DFT results

## Al$_{2}$InN$_{3}$ (P3m1, #156), (0001) biaxial strain, ε = -3%
GGA-PBEsol results
remark: doubtful
mean electronic relative permittivity: 5.779

## chalcopyrite silver indium selenide, (001) biaxial strain, ε = +2%
PET-OMat-S (machine-learned potential) results
lowest optical phonon at the zone centre (negative if imaginary): 29.69 cm⁻¹

## Sc2GeSiO7 (C2/m), C2/m order with 100% unlike pairs
GGA-PBEsol results
energy relative to the Cm order: 0.756 meV/atom

## ordered Ta$_{0.2}$Nb$_{0.8}$N (R$\bar{3}$m, #166), external pressure of 12 GPa
GGA-PBE results
density of states within about 0.2 eV of the Fermi level: 0.430 states/eV per atom

## FeMgO$_{3}$ (R$\bar{3}$, #148), (0001) biaxial strain, ε = +2%
GGA-PBE results
volume: 10.0 Å³ per atom

## Al$_{2}$GaSb$_{3}$ (P3m1, #156), -1.2% [0001] uniaxial strain
GGA-PBE results
volume: 29.9 Å³ per atom

## Ti$_{3}$WSi$_{4}$ (Pmm2, #25), (010) biaxial strain, ε = +0.5%
GGA-PBEsol results
volume: 14.6 Å³ per atom

## forsterite (Mg2SiO4) (Pnma)
r²SCAN results
formation energy: -3.13 eV per atom
experimental value: formation enthalpy = -2176.9 kJ/mol (forsterite, 298 K)

## Li$_{2}$BaSe$_{2}$ (I4/mmm, #139)
GGA-PBEsol results
remark: doubtful: it includes the strain energy of another functional's geometry
formation energy: -1.54 eV per atom

## ordered In$_{0.5}$Ga$_{0.5}$Se$_{0.5}$Te$_{0.5}$ (P3m1, #156)
PET-MAD-S 1.6 (machine-learned potential) results
elastic constant C11: 35.01 GPa
elastic constant C12: 58.59 GPa
elastic constant C13: 9.39 GPa
elastic constant C33: 39.94 GPa
elastic constant C44: 7.29 GPa

## SrHfO$_{3}$ (strontium hafnate) (Amm2, #38), external pressure of 10 GPa
GW (G0W0@PBE) results
calculated smallest direct gap: 5.933 eV
experimental value: SrHfO3 (Pnma): band gap = 6.1 eV (film, spectroscopic ellipsometry)

## WPBr (P$\bar{6}$m2, #187)
TPSS results
density of states within about 0.2 eV of the Fermi level: 0.840 states/eV per atom

## ordered PbTi$_{0.5}$Hf$_{0.5}$O$_{3}$ (P4/mmm, #123), external pressure of 8 GPa
GGA-PBEsol results
remark: doubtful
mean electron effective mass: 0.71 electron masses

## InGaZnO$_{4}$ (IGZO) (R3m, #160), (0001) biaxial strain, ε = -2%
GGA-PBE results
energy relative to the unstrained cell: 8.349 meV/atom
mean in-plane stress, positive in tension: -5.567 GPa

## ordered SnS$_{0.125}$Te$_{0.875}$ (Pmmm, #47)
GGA-PBEsol results
volume: 30.2 Å³ per atom

## trigonal selenium
PBE+D3+SOC results
remark: doubtful: it relaxed to a cell whose proportions differ from the given one's by over 8%
hole mass (harmonic mean over directions): 0.155 m_e
experimental value: hole mass = 1.4 m_e (trigonal, density-of-states)